First-principles data

Task: estimate the a hybrid's calculation of manganese's light (HSE06 ΔSCF on r²SCAN+U's structure, scaled to measurement) result for Ca2HfO4 (space group Pmc21).
Answer: energy of Mn²⁺'s emission 2.27 eV

Task: estimate the a hybrid's calculation of manganese's light (HSE06 ΔSCF on r²SCAN+U's structure, scaled to measurement) result for Ga2ZnPbCaGeO8 (space group Pc).
Answer: energy of Mn²⁺'s emission 2.16 eV

Q: What does a hybrid's calculation of manganese's light (HSE06 ΔSCF on r²SCAN+U's structure, scaled to measurement) give for Ag2Cd2P3S9 (space group C2/m)?
A: The energy of Mn²⁺'s emission is 1.39 eV.

Task: estimate the a hybrid's calculation of manganese's light (HSE06 ΔSCF on r²SCAN+U's structure, scaled to measurement) result for MgS (space group P63/mmc).
Answer: energy of Mn²⁺'s emission 1.81 eV

Task: estimate the a hybrid's calculation of manganese's light (HSE06 ΔSCF on r²SCAN+U's structure, scaled to measurement) result for MgS5Cl4 (space group P1).
Answer: energy of Mn²⁺'s emission 2.24 eV

Task: estimate the a hybrid's calculation of manganese's light (HSE06 ΔSCF on r²SCAN+U's structure, scaled to measurement) result for ZnMg2TeO6 (space group Pna21) (ion: Mn2+, site: Zn).
Answer: energy of Mn²⁺'s emission 2.23 eV

Task: estimate the a hybrid's calculation of manganese's light (HSE06 ΔSCF on r²SCAN+U's structure, scaled to measurement) result for Mg2ZnO3 (space group Cmcm).
Answer: energy of Mn²⁺'s emission 1.71 eV

Task: estimate the a hybrid's calculation of manganese's light (HSE06 ΔSCF on r²SCAN+U's structure, scaled to measurement) result for CaK4F6 (space group R-3c).
Answer: energy of Mn²⁺'s emission 2.01 eV

Task: estimate the a hybrid's calculation of manganese's light (HSE06 ΔSCF on r²SCAN+U's structure, scaled to measurement) result for ordered Cd0.5Zn0.5Ge0.5Si0.5N2 (space group I-4).
Answer: energy of Mn²⁺'s emission 1.88 eV

Q: What does a hybrid's calculation of manganese's light (HSE06 ΔSCF on r²SCAN+U's structure, scaled to measurement) give for MgSO4 (space group I41/a)?
A: The energy of Mn²⁺'s emission is 2.21 eV.

Q: What does a hybrid's calculation of manganese's light (HSE06 ΔSCF on r²SCAN+U's structure, scaled to measurement) give for GaZnMgS3Cl (space group P21/c)?
A: The energy of Mn²⁺'s emission is 1.57 eV.

Q: What does a hybrid's calculation of manganese's light (HSE06 ΔSCF on r²SCAN+U's structure, scaled to measurement) give for SrSO4 (space group I41/a) (ion: Mn2+, site: Sr)?
A: The energy of Mn²⁺'s emission is 2.36 eV.

Q: What does a hybrid's calculation of manganese's light (HSE06 ΔSCF on r²SCAN+U's structure, scaled to measurement) give for tetragonal garnet CaGeO3?
A: The energy of Mn²⁺'s emission is 1.97 eV.

Q: What does a hybrid's calculation of manganese's light (HSE06 ΔSCF on r²SCAN+U's structure, scaled to measurement) give for CaTh(AsO4)(PO4) (space group I-4m2)?
A: The energy of Mn²⁺'s emission is 2.54 eV.

Task: estimate the a hybrid's calculation of manganese's light (HSE06 ΔSCF on r²SCAN+U's structure, scaled to measurement) result for CaB2O4(I).
Answer: energy of Mn²⁺'s emission 2.32 eV

Task: estimate the a hybrid's calculation of manganese's light (HSE06 ΔSCF on r²SCAN+U's structure, scaled to measurement) result for ZnSc(PO4)(SO4) (space group I-4m2).
Answer: energy of Mn²⁺'s emission 2.56 eV